compound, symmetry, case, method, remark, result, experimental value
BaSb₂(010) slab, C2/m, thickness t = 5.1 Å, PBE, -, work function Φ 3.82 eV, -
ThPd2Si2, -, "(100) film, about 10 Å thick, with Ni for the outermost Pd", LDA, -, work function Φ 4.15 eV, -
Sr₂ZrTiO₆, I4/m, "lanthanum atom occupying a strontium lattice site, dopant: La, 10%", r²SCAN, -, unit-cell edge length a 5.650 Å; cell length c 8.128 Å; average bond length at the dopant site (12 nearest neighbors) 2.798 Å; relative change in volume per atom 0.148 %, -
BeZn₂S₃(112̄0) slab, P3m1, thickness t = 5.5 Å, LDA, -, VBM depth below vacuum 6.42 eV, -
B3 zinc oxide, -, "neutral interstitial oxygen, 32-atom supercell", PBEsol, -, calculated max. energy gap near EF 0.441 eV; calculated ε(lowest unoccupied) − ε(highest occupied) 0.441 eV, "undoped ZnO (zinc blende, F-43m): band gap 3.27 eV"
Pt₄Pd, C2/m, -, PBE, -, unit-cell edge length a 4.841 Å; lattice parameter b 2.798 Å; cell length c 11.58 Å; density ρ 18.96 g cm⁻³; average nearest-neighbor distance 2.792 Å; average bond length from Pd to its 12 closest atoms 2.793 Å, -
Sr4Al2TaNbO12, I4/mmm, -, r²SCAN, doubtful: the cell and its end members may not have kept one structure, ΔH_mix relative to Sr₂AlNbO₆ (P4/mmm) and Sr₂AlTaO₆ (P4/mmm) 0.112 meV atom⁻¹, -
AgBiCrMoO₈, I4̄, -, PBEsol+U, -, volume per atom 12.9 Å^3/atom, -
PdCoO₂ delafossite(112̄0) slab, -, thickness t = 8.4 Å, PBEsol, -, work function Φ 4.70 eV, "PdCoO2 (R-3m): work function 7.8 eV (single crystal, (0001) face, scanning tunnelling microscopy)"
HfTiGe2, Amm2, -, PBEsol, -, enthalpy of formation -0.53 eV/atom, -
NaCl-type barium telluride, -, -, PBE, -, calculated band gap Eg 1.56 eV, -
Ni₂Cu(112̄0) slab, P3̄m1, thickness t = 6.3 Å, PBE, -, average nearest-neighbor distance 2.417 Å; film thickness t from the outermost nuclear positions 5.018 Å; smallest interatomic separation 2.378 Å, -
B2NP, R3m, "neutral B vacancy (next to 1 N), 28-atom cell", PBE, -, maximum host-atom displacement 0.220 Å, -
Na₃In₂CoO₆(010) slab, C2/m, thickness t = 9.4 Å, r²SCAN, -, γ_surf 1.51 J m-2, -
Ta₂O₅ (tantala), Cmmm, "(010) surface plane, thickness t = 6.6 Å", r²SCAN, -, VBM depth below vacuum 5.88 eV, -
Au₂InGa₂, P6₃/mmc, "cadmium atom occupying a gallium lattice site, dopant: Cd, 8.33%", r²SCAN, -, unit-cell edge length a 4.240 Å; cell length c 13.08 Å; average bond length at the dopant site (7 nearest neighbors) 2.861 Å; relative change in volume per atom 0.763 %, -
MgZnO2, P3m1, "(11-20) surface, 4.9 Å film", HSE06@PBE, -, electron affinity 3.27 eV, -
tetragonal strontium hafnate(100) slab, -, thickness t = 8.6 Å, PBEsol, -, VBM depth below vacuum 6.00 eV, -
SnSiGe₂, Cm, -, PBE, -, unit-cell edge length a 13.79 Å; lattice parameter b 4.161 Å; cell length c 7.248 Å; density ρ 4.733 g cm⁻³; average nearest-neighbor distance 2.489 Å; conventional unit cell angle β 99.80 deg, -
W2S3Se, P3m1, "neutral O interstitial, 24-atom cell", PBE, -, calculated max. energy gap near EF 0.645 eV; calculated ε(lowest unoccupied) − ε(highest occupied) 0.645 eV, -
6H-zinc sulphide(101̄0) slab, P6₃mc, thickness t = 10.8 Å, LDA, -, calculated band gap Eg 0.97 eV, "bulk ZnS (6H, P63mc): band gap 3.84 eV"
CaGe2Sn3O6, Cm, -, PBEsol, doubtful: the cell and its end members may not have kept one structure, ΔH_mix relative to CaSnO₂ (P4mm) and GeSnO₂ (P4mm) -19.00 meV atom⁻¹, -
AuIn2Sn2, Fmm2, "(010) surface, 7.3 Å film", PBE, -, "near-Fermi-level density of states (DOS, window half-width ≈ 0.2 eV) 0.457 states/eV per atom", -
PtNiGeSi(010) slab, Pmc2₁, thickness t = 17.6 Å, PBE, -, work function Φ 4.68 eV, -